Computed values

According to HSE06 hybrid DFT, CaAg2S2 (P-3m1) has a theoretical bandgap of 1.97 eV.
According to HSE06 hybrid DFT, trigonal Ba3SrNb2O9 (P-3m1) (+3% strain applied along the [11-20] axis) has a theoretical bandgap of 4.31 eV.
Experiment gives LaPt2Ge2 (P21/c) a band gap of 0 eV (a metal, no gap). At the HSE06 hybrid DFT level, tetragonal LaPt2Ge2 (I4/mmm) shows a theoretical bandgap of 0.00 eV.
According to TM, orthorhombic GaCl (Cmcm) (-0.8% strain applied along the [001] axis) has a theoretical bandgap of 0.42 eV.
At the HSE03 level, tetragonal VAu4 (I4/mmm) (biaxially strained by +3% in the (001) plane) shows a theoretical bandgap of 0.00 eV.
At the mBJ level, InGa2P3 (Cmc21) (+1.2% biaxial strain in the (100) plane) shows a theoretical bandgap of 2.02 eV.
At the HSE06 hybrid DFT level, LiZn2GaO4 (I-42m) shows a theoretical bandgap of 3.58 eV.
According to r2SCAN meta-GGA, Cu2Pb3Se2Te3 (R3m) has a theoretical bandgap of 0.00 eV.
According to AM05, MgCd2S3 (Immm) has a theoretical bandgap of 0.61 eV.
According to HSE06 hybrid DFT, monoclinic ordered Mg0.5Zn0.5SnTe2 (C2/m) has a theoretical bandgap of 0.00 eV.
According to RS-DDH, RbCuCl2 (P4/nmm) has a theoretical bandgap of 4.50 eV.
At the r2SCAN meta-GGA level, tetragonal ordered CaS0.5Se0.5 (P4/mmm) (+1.5% biaxial strain in (001), no Poisson relaxation) shows a theoretical bandgap of 2.71 eV.
According to r2SCAN meta-GGA, orthorhombic ScTa5 (Cmmm) has a theoretical bandgap of 0.00 eV.
According to PBE0, orthorhombic CsRb2MgBr5 (Immm) has a theoretical bandgap of 5.67 eV.
According to RS-DDH, monoclinic SiSSe (C2/m) (pressurized to 3 GPa) has a theoretical bandgap of 3.21 eV.
At the QSGW level, trigonal ZnSnF6 (P312) shows a theoretical bandgap of 10.01 eV.
At the vdW-DF3-opt1 level, monoclinic BaCaPdO4 (P2/m) shows a theoretical bandgap of 0.57 eV.
According to evGW0@r²SCAN, rhombohedral KInC2O6 (R-3) (+1.6% biaxial strain in (0001), no Poisson relaxation) has a theoretical bandgap of 6.75 eV.
As measured, unstrained InCuS2 (I-42d) has a band gap of 1.5 eV (optical absorption and thermoreflectance). At the DD-RSH-CAM level, trigonal InCuS2 (P3m1) (keeping the YCuS2 lattice) shows a theoretical bandgap of 1.38 eV.
At the HSE06 hybrid DFT level, rhombohedral YNi2Zn (R-3m) shows a theoretical bandgap of 0.00 eV.
Measurements on unstrained TiO2 (phase not stated) find a band gap of 3.0 eV (298 K). At the DD-RSH-CAM level, ramsdellite TiO2 (Pnma) (+2.4% biaxial strain in (100), no Poisson relaxation) shows a theoretical bandgap of 5.12 eV.
At the rMGGAC level, hexagonal PbHOBr (P63mc) shows a theoretical bandgap of 3.54 eV.
Measurements on BeTe (F-43m) find a band gap of 2.8 eV (indirect). At the GW (G₀W₀@r²SCAN) level, tetragonal BeTe (P42/mnm) shows a theoretical bandgap of 3.03 eV.
According to SCAN0, B3AlN4 (Cm) has a theoretical bandgap of 3.88 eV.